DFT results

SCAN0 gives TlLi2BiCl6 (R-3) (at 2 GPa) a calculated smallest direct gap of 4.900 eV.
GGA-PBEsol gives SrRuTeO6 (P312, #149) (under biaxial strain of -2.25% in the (0001) plane) a net magnetic moment of 0.2 μB/atom.
r²SCAN predicts that La2Zn5Al3 (P-4m2, #115) (at a pressure of 3 GPa) (remark: doubtful) has a density of states within about 0.2 eV of the Fermi level of 0.362 states/eV per atom.
PET-OMat-S (machine-learned potential) gives Ti2HfMoC4 (C2/m, #12) a shear modulus (Hill average) of 180.7 GPa, a Young's modulus (Hill average) of 441.8 GPa, a Poisson's ratio (Hill average) of 0.222, a longitudinal speed of sound in a polycrystal of 7.915 km/s, a transverse speed of sound in a polycrystal of 4.730 km/s and an elastic Debye temperature of 706.2 K.
r²SCAN predicts that MnCo3Ni2 (Amm2, #38) has a density of states within about 0.2 eV of the Fermi level of 0.699 states/eV per atom, a spin polarisation near the Fermi level of -59.94 % and a largest spin moment on one atom of 3.486 μB.
MACE-MPA-0 (machine-learned potential) gives InGaNAs (Pmm2) (remark: doubtful: it relaxed to a cell whose proportions differ from the given one's by over 8%) a formation energy of 0.0 eV/atom.
HSE06+D3(BJ) gives V3S3Se2Te (P3m1) a calculated band gap of 0.0 eV.
MACE-MPA-0 (machine-learned potential) gives MoRu6Co (Cmm2, #35) (+1.6% [010] uniaxial strain) a volume of 14 Å³/atom.
HSE06@PBE predicts that disodium selenate (Cmcm, #63) has a calculated smallest direct gap of 5.655 eV.
MS1 gives CoNi (Pm-3m) a density of states within about 0.2 eV of the Fermi level of 0.927 states/eV per atom, a mean Fermi velocity of 3.993 10⁵ m/s, a spin polarisation near the Fermi level of -65.45 %, a largest spin moment on one atom of 1.969 μB and an energy relative to the P4/mmm structure of 66.93 meV/atom. When CoNi (Fm-3m) is measured, the ordered moment is 1.8 μB (for Co, neutron diffraction).
HSE gives RhBiSe (P213, #198) (at a pressure of 3 GPa) a calculated band gap of 0.8 eV.
GGA-PBEsol predicts that CrPt3 (I4/mmm, #139) (without spin polarization) has a volume of 14 Å³/atom. Experiment gives CrPt3 (Pm-3m) a volume of 14.52 Å³/atom (diffraction).
GGA-PBEsol predicts that ordered Ta0.5Nb0.5C (P-3m1, #164) has a volume of 13 Å³/atom.
SOGGA11 gives CoCrH6 (R-3, #148) (remark: doubtful: the gap is so narrow that the bands may be crossed or inverted) a calculated band gap of 0.0 eV.
rSCAN predicts that B7P4Sb3 (R3m, #160) (remark: doubtful: the gap is so narrow that the bands may be inverted) has a mean electron effective mass of 0.36 m_e.
r²SCAN gives rutile titanium(IV) oxide (P42/mnm, #136) a density of 4.250 g/cm³, a mean distance to the nearest neighbour of 1.948 Å, a lattice constant a of 4.597 Å, a lattice constant c of 2.954 Å and a mean distance from the Ti site to its 6 nearest neighbours of 1.959 Å. Experimentally, it has a density of 4.25 g/cm³ (rutile) and a = 4.594, c = 2.959 Å (rutile).
PET-OMAD-S+D3(BJ) (machine-learned potential) gives 87R-carborundum (R3m, #160) (under biaxial strain of +1.6% in the (0001) plane) an energy relative to the unstrained cell of 9.285 meV/atom and a mean in-plane stress, positive in tension of 8.837 GPa.
AM05 predicts that Ti2TaC (P63/mmc) (at 10 GPa) has a density of states within about 0.2 eV of the Fermi level of 0.885 states/eV per atom.
GGA-PBEsol gives LaAu2Si2 (P4/nmm, #129) an elastic constant C33 of 180.2 GPa, an elastic constant C44 of 55.53 GPa, a Poisson's ratio (Hill average) of 0.335, a longitudinal speed of sound in a polycrystal of 4.232 km/s, a transverse speed of sound in a polycrystal of 2.108 km/s and an elastic Debye temperature of 262.8 K.
HSE gives K2Sn4SeS7 (P1, #1) (under biaxial strain of +2% in the (010) plane) a calculated band gap of 2.6 eV.
r²SCAN predicts that Ag5BiO5 (C2/m, #12) (under biaxial strain of -0.8% in the (001) plane) has a longest distance from O to its first shell of neighbours of 2.396 Å and a strain normal to the (001) plane of 1.049 %.
rev-vdW-DF2 gives Sn2ZrS3Te3 (P3m1) (+1.6% uniaxial strain along [11-20]) a density of states within about 0.2 eV of the Fermi level of 0.332 states/eV per atom, an energy relative to the unstrained cell of 1.030 meV/atom and a uniaxial stress, positive in tension of 0.883 GPa.
GGA-PBEsol gives Mn3GaVSe8 (R3m, #160) (under biaxial strain of +0.5% in the (0001) plane) (remark: doubtful) a strain normal to the (0001) plane of -0.073 %.
r2SCAN+D3(BJ) predicts that C2H9N5S7 (P-1) (remark: doubtful) has a hole mass (harmonic mean over directions) of 2.735 m_e.
OFR2 gives YCuSi (P63/mmc, #194) a formation energy of -0.7 eV/atom.
r2SCAN+rVV10 predicts that Mg2Ge2Se3Te3 (Cm, #8) (under biaxial strain of -2% in the (001) plane) has a density of states within about 0.2 eV of the Fermi level of 0.118 states/eV per atom, an energy relative to the unstrained cell of 4.160 meV/atom and a mean in-plane stress, positive in tension of -1.290 GPa.
MEAM (force field) predicts that Mn13Fe3 (Amm2, #38) (under biaxial strain of +1.2% in the (100) plane) has an energy relative to the unstrained cell of 1.145 meV/atom and a mean in-plane stress, positive in tension of 1.161 GPa.
HSE predicts that sodium trichlorostannate (Pm, #6) has a formation energy of -1.4 eV/atom.
HSE gives PbZrN2 (R-3m, #166) a volume of 15 Å³/atom.
MS-PBEl predicts that tungsten(IV) selenide (P-6m2, #187) (at a pressure of 0.5 GPa) has a hole mass (harmonic mean over directions) of 0.961 m_e. Experiment gives WSe2 (1H monolayer, P63/mmc) a hole mass of 0.42 m_e (monolayer, doped, scanning SET compressibility).
r²SCAN predicts that Fr2CuCl5 (P4/mmm, #123) (under biaxial strain of -0.75% in the (001) plane) has a lattice constant a of 7.246 Å, a lattice constant c of 5.177 Å, a density of 4.196 g/cm³, a mean distance to the nearest neighbour of 2.656 Å, a shortest distance from Cl to its first shell of neighbours of 2.283 Å and a longest distance from Cl to its first shell of neighbours of 2.589 Å.
HSE06+D3(BJ) gives C6F6 (P21/c) a calculated band gap of 4.7 eV. In the lab, C6F6 (fluorographene) shows an optical gap of 3.8 eV (298 K, sheets dispersed in acetone, band-to-band emission peak, photoluminescence).